crystal, symmetry, system, measured, theory, average volume per atom [Å3/atom]
tetragonal BaN₂, "I4/mmm, #139", -, "BaN2 (C2/c): volume 18.37 Å³/atom (295 K, diffraction)", r2SCAN, 18
hexagonal ZrW₂AlC₂, "P6₃/mmc, #194", -, -, PBEsol, 13
face-centered cubic Ir, -, [111] axis strained uniaxially by -1.5%, unstrained Ir (Fm-3m): volume 14.15 Å³/atom (diffraction), r2SCAN, 14
hexagonal SnGe, "P6̄m2, #187", [0001] axis strained uniaxially by +0.75%, -, r²SCAN+SOC, 29